Simulation summary

compound; space group; lab value; functional; result
Mn2V4O13; C2/m; -; r²SCAN+U; formation enthalpy -2.2 eV per atom
InSbO4; P-42_1m; -; r²SCANh; formation enthalpy -1.7 eV per atom
perovskite LaVO3; Pnma; optical gap = 1.1 eV (at an unstated temperature); r²SCAN+rVV10; calculated band gap E_g 0.4 eV
MnMo5O12; P-1; -; r²SCAN+U; "calculated density 5.91 g/cm3; formation energy ΔE_cp relative to the most competing phases 27 meV atom⁻¹; density of states at the Fermi energy 0.11 per eV per atom"
Ta4AsTe5; C2/m; -; r²SCAN+rVV10; "calculated density 9.31 g/cm3; formation energy ΔE_cp relative to the most competing phases 64 meV atom⁻¹; cohesive energy per atom 5.30 eV per atom; density of states at the Fermi energy 0.41 per eV per atom"
Eu2Pd6B; Fm-3m; -; r2SCAN meta-GGA; net magnetic moment μ 0.0 μB/atom
As2Se2S; C2/m; -; rev-vdW-DF2; formation enthalpy -0.1 eV per atom
GePH2; I4_1; -; HSE06 hybrid DFT; calculated band gap E_g 3.8 eV
BaLaFe3O7; Cmm2; -; r²SCAN+U; "μ₀M (noncollinearity allowed) 0.00 T; net magnetization per magnetic atom after relaxation of the spin directions 0.00 μ_B"
Ag2CdGeS4; I-42m; Ag2CdGeS4 (orthorhombic, Pmn2_1, Pmn21): density = 4.8334 g/cm³ (X-ray density); r2SCAN meta-GGA; "calculated density 4.77 g/cm3; formation energy ΔE_cp relative to the most competing phases 15 meV atom⁻¹; cohesive energy per atom 3.25 eV per atom"
C1b MnAuSb; -; -; r2SCAN meta-GGA; "calculated density 9.40 g/cm3; formation energy ΔE_cp relative to the most competing phases 31 meV atom⁻¹; cohesive energy per atom 3.26 eV per atom; density of states at the Fermi energy 0.06 per eV per atom"
Y2Co17C; C2/m; -; r2SCAN meta-GGA; formation enthalpy 0.0 eV per atom